{"compound": "CoSnO3", "space_group": "R-3", "method": "HSE06", "volume per atom [Å³/atom]": 11.4}
{"compound": "Cd7S2Se3Te2", "space_group": "R3m", "method": "Stillinger-Weber (force field)", "volume per atom [Å³/atom]": 28.5}
{"compound": "Co8Sn", "space_group": "I4/mmm", "method": "r2SCAN", "volume per atom [Å³/atom]": 11.8}
{"compound": "CaMg2Ag2", "space_group": "I4/mmm", "system": "-1% biaxial strain in the (100) plane", "method": "PBEsol", "volume per atom [Å³/atom]": 22.6}
{"compound": "Hf2AgCu", "space_group": "P4/mmm", "method": "PBEsol", "volume per atom [Å³/atom]": 17.5}
{"compound": "LaBrI2", "space_group": "Cmcm", "system": "(010) plane strained biaxially by -3%", "method": "rVV10", "volume per atom [Å³/atom]": 35.9}
{"compound": "ZnAlSiN3", "space_group": "P2_1", "method": "PBEsol", "volume per atom [Å³/atom]": 10.4}
{"compound": "Sn4SSeTe2", "space_group": "R3m", "system": "(11-20) plane strained biaxially by +2.4%", "method": "revPBE0", "volume per atom [Å³/atom]": 31.5}
{"compound": "Cu2ZrS3", "space_group": "C2/m", "method": "PBEsol", "volume per atom [Å³/atom]": 18.0}
{"compound": "Sr2Ca2I3Br5", "space_group": "Cm", "method": "LDA", "volume per atom [Å³/atom]": 34.8}
{"compound": "Sc2NiAs", "space_group": "Amm2", "method": "PBEsol", "volume per atom [Å³/atom]": 17.2}
{"compound": "InGaTe", "space_group": "P3m1", "method": "vdW-DF3-opt2", "volume per atom [Å³/atom]": 28.1}
{"compound": "Au2SnGeTe4", "space_group": "Fmm2", "method": "optB88-vdW", "volume per atom [Å³/atom]": 33.8}
{"compound": "beta-Nb2N", "space_group": "P-31m", "method": "PET-OMat-S (machine-learned potential)", "volume per atom [Å³/atom]": 13.8}
{"compound": "ScRhS", "space_group": "F-43m", "method": "HSE06", "volume per atom [Å³/atom]": 16.9}
{"compound": "TlTeH", "space_group": "P-1", "method": "LDA", "volume per atom [Å³/atom]": 25.9}
{"compound": "Sc2SnTe4", "space_group": "Cmmm", "method": "PBEsol", "volume per atom [Å³/atom]": 28.4}
{"compound": "BaNbP2O8", "space_group": "C2/m", "system": "+0.75% strain applied along the [100] axis", "method": "PBEsol", "volume per atom [Å³/atom]": 14.5}
{"compound": "Ga2AlAs3", "space_group": "Cmc2_1", "method": "PET-OMat-S (machine-learned potential)", "volume per atom [Å³/atom]": 23.7}
{"compound": "Sn5Ge4Si", "space_group": "R3m", "method": "PBEsol", "volume per atom [Å³/atom]": 28.4}
{"compound": "Al2S2ClBr", "space_group": "Cm", "system": "(010) plane strained biaxially by -1.2%", "method": "rVV10", "volume per atom [Å³/atom]": 24.5}
{"compound": "Cu2SiCl6", "space_group": "R3", "method": "rVV10", "volume per atom [Å³/atom]": 21.1}
{"compound": "MgSn5", "space_group": "P-62m", "method": "PBEsol", "volume per atom [Å³/atom]": 25.3}
{"compound": "Ta2Pd", "space_group": "I4/mmm", "method": "HSE06", "volume per atom [Å³/atom]": 16.8}
{"compound": "SrCuZn2Sn", "space_group": "Imm2", "method": "PBEsol", "volume per atom [Å³/atom]": 20.4}
{"compound": "Ga3PAsSb", "space_group": "P3m1", "method": "HISS", "volume per atom [Å³/atom]": 23.5}
{"compound": "CaMgPb", "space_group": "P4/nmm", "system": "at 2 GPa", "method": "r²SCAN+SOC", "volume per atom [Å³/atom]": 26.8}
{"compound": "Mo", "space_group": "P6/mmm", "method": "MS2", "volume per atom [Å³/atom]": 15.8, "experimental value": "Mo (Im-3m): volume 15.57 Å³/atom (diffraction)"}
{"compound": "Ga3NPAs", "space_group": "Cm", "method": "PBEsol", "volume per atom [Å³/atom]": 17.5}
{"compound": "Ga6PN3Sb2", "space_group": "Cm", "method": "r2SCAN", "volume per atom [Å³/atom]": 18.9}
{"compound": "MgZn5S4Se2", "space_group": "P3m1", "system": "(0001) plane strained biaxially by +1%", "method": "PBEsol", "volume per atom [Å³/atom]": 21.0}
{"compound": "MgLu2O4", "space_group": "Imma", "method": "PBEsol", "volume per atom [Å³/atom]": 13.1}